{"formula": "CuSi2P3", "sg": "P3m1", "case": "Ge_{P} center (next to 4 Si), 1 out of 12", "xc": "MACE-MPA-0 (machine-learned potential)", "ΔE_sub [eV]": -0.28}
{"formula": "ordered In0.5Ga0.5O", "case": "Cd_{In} center in a sheet, with 25% cadmium", "xc": "r2SCAN+D3(BJ)", "remark": "doubtful", "workfunction [eV]": 4.08}
{"formula": "hexagonal CdS", "observed": "a = 4.135 Å (300 K)", "xc": "PBEsol", "a [Å]": 4.130, "lattice parameter c [Å]": 6.720}
{"formula": "CuNi2I6", "sg": "C2/m", "xc": "PBE+D3(BJ)", "remark": "not the ground state", "formation energy from the elements [eV/atom]": -0.39}
{"formula": "half-Heusler HfNiSi (110) surface", "case": "4.0-Å-thick slab", "xc": "PBEsol", "specific surface energy [J m⁻²]": 2.41}
{"formula": "MgCdZn2O4", "sg": "P3m1", "xc": "SevenNet-l3i5+D3(BJ) (machine-learned potential)", "bulk modulus [GPa]": 120}
{"formula": "ordered PtS0.8Se1.2", "sg": "P1", "case": "neutral V_{Pt} center (site 2 of 5), 30-site supercell", "xc": "MS2", "density of states within about 0.4 eV of the Fermi energy [states/eV per atom]": 0.303}
{"formula": "Li2LuCl5 (100) surface", "sg": "I4/m", "case": "4.0-Å-thick slab", "xc": "RPBE", "E_vac − E_CBM [eV]": 4.47}
{"formula": "Al5InP3As3", "sg": "Pm", "xc": "PBEsol", "formation energy from the elements [eV/atom]": -0.44}
{"formula": "B3AlP4", "sg": "P-4m2", "case": "neutral P vacancy (next to 2 B), 32-atom cell", "xc": "MS2", "calculated widest band gap in the vicinity of the Fermi level [eV]": 0.588, "calculated HOMO-LUMO gap [eV]": 0.000}
{"formula": "SrB6", "sg": "Pm-3m", "case": "La_{Sr} center, 1 out of 8", "xc": "r2SCAN", "a [Å]": 4.184, "average of the 24 shortest interatomic distances from the doping site [Å]": 3.073, "relative change in volume per atom [%]": -0.490}
{"formula": "MnP-type PdSi", "sg": "Pnma", "observed": "volume 14.65 Å³/atom (diffraction)", "xc": "r2SCAN", "average volume per atom [A^3/atom]": 14.8}
{"formula": "Föppl-structure LiO", "xc": "PBE", "effective mass of electrons [m_e]": 0.91}
{"formula": "ordered Mo0.25W0.75S2", "case": "freestanding sheet", "xc": "PBEsol", "IP [eV]": 5.80}
{"formula": "ordered Mg0.75Zn0.25O (110) surface", "sg": "P4/mmm", "case": "10.6-Å-thick slab", "xc": "PBEsol", "specific surface energy [J m⁻²]": 0.94}
{"formula": "CoFe (010) surface", "sg": "Cmmm", "case": "8.1-Å-thick slab", "xc": "PBE", "magnetic moment per atom [μB per atom]": 2.25}
{"formula": "ordered Si0.5Ge0.5", "sg": "P3m1", "xc": "r2SCAN", "a [Å]": 3.906, "lattice parameter c [Å]": 6.450}
{"formula": "Al5P4As", "sg": "I-4", "xc": "PBE", "aggregate shear-wave velocity VS [km s⁻¹]": 4.186, "θD from elastic constants [K]": 498.8}
{"formula": "monoclinic CuF2 (001) surface", "case": "9.4-Å-thick slab", "xc": "PBE", "mean distance to the closest neighbouring atom [Å]": 1.898, "film thickness t from the outermost nuclear positions [Å]": 9.045, "shortest interatomic distance [Å]": 1.889}
{"formula": "BiSb3Se2Te4", "sg": "Pm", "case": "freestanding sheet, number of layers: 2", "xc": "SevenNet-l3i5+D3(BJ) (machine-learned potential)", "cleavage energy [J m⁻²]": 0.46}
{"formula": "willemite-II Si3N4", "case": "C_{N} center, 1 out of 16", "observed": "undoped Si3N4 (amorphous): band gap 5.0 eV (298 K)", "xc": "HSE06@PBE", "calculated widest band gap in the vicinity of the Fermi level [eV]": 2.400, "calculated HOMO-LUMO gap [eV]": 2.259, "total spin magnetic moment of the cell [μB]": 1, "largest on-site spin moment [μB]": 0.221}
{"formula": "1T'-TaTe2 (010) surface", "sg": "C2/m", "case": "5.4-Å-thick slab", "xc": "PBE", "remark": "doubtful: it includes the strain energy of another functional's geometry", "specific surface energy [J m⁻²]": 0.42}
{"formula": "Pb2SeTe", "sg": "R-3m", "xc": "PBE", "remark": "doubtful: it includes the strain energy of another functional's geometry", "formation energy from the elements [eV/atom]": -0.47}
{"formula": "W2MoSi6 (001) surface", "sg": "C222", "case": "6.6-Å-thick slab", "xc": "PBE", "specific surface energy [J m⁻²]": 2.06}
{"formula": "BaFeF4", "sg": "Cmc21", "case": "Cu_{Fe} center, 1 out of 4", "xc": "PBE", "remark": "doubtful", "calculated widest band gap in the vicinity of the Fermi level [eV]": 0.368}
{"formula": "Na6Mn2C2AsPO14", "sg": "Pm", "xc": "PBEsol", "crystallographic density Dx [g/cm^3]": 3.131, "mean distance to the closest neighbouring atom [Å]": 1.725, "a [Å]": 5.156, "b-axis lattice constant [Å]": 6.830, "lattice parameter c [Å]": 9.062, "interaxial angle β in the conventional cell [°]": 90.35}
{"formula": "ordered TlCl0.5Br0.5 (11-20) surface", "sg": "R-3m", "case": "4.5-Å-thick slab", "xc": "vdW-DF-C09", "IP [eV]": 5.76}
{"formula": "HfNbAlC", "sg": "P-6m2", "xc": "AM05", "density of states within about 0.4 eV of the Fermi energy [states/eV per atom]": 0.319}
{"formula": "ordered In0.5Ga0.5Se", "sg": "Pm", "xc": "HSE06@PBE", "calculated bandgap energy [eV]": 1.13}
{"formula": "LaOI", "sg": "P4/nmm", "observed": "optical gap 4.82 eV (powder, diffuse reflectance edge)", "xc": "revPBE+D3(BJ)", "calculated bandgap energy [eV]": 3.30}
{"formula": "CoNiSi4", "sg": "R-3m", "case": "neutral V_{Co} center, 24-site supercell", "xc": "PBEsol", "density of states within about 0.4 eV of the Fermi energy [states/eV per atom]": 0.250}
{"formula": "ordered W0.5Mo0.5S2", "sg": "P-6m2", "xc": "rev-vdW-DF2", "a [Å]": 3.169, "lattice parameter c [Å]": 12.37}